Calculated properties

SrScAs (P4/nmm); PET-OMat-S (machine-learned potential); volume 30 Å³/atom
Cu₃MnTe₄ (#215); DFT (LDA); volume 23 Å³/atom
Al₂CaB₂O₇ (#167); DFT-PBEsol; volume 13 Å³/atom
CoBiO₃ (#62); r2SCAN+rVV10; volume 11 Å³/atom
AgKF₃ (#221); DFT-PBEsol; volume 16 Å³/atom [expt.: AgKF3 (Cmmm): volume = 16.10 Å³/atom (diffraction)]
Ag₃RhSc₂Mg₂ (#139); PET-MAD-S 1.6 (machine-learned potential); volume 18 Å³/atom
Fe5Sn (P2/m); MACE-MPA-0 (machine-learned potential); volume 13 Å³/atom
Au₂Mo (#63); MACE-MPA-0 (machine-learned potential); volume 17 Å³/atom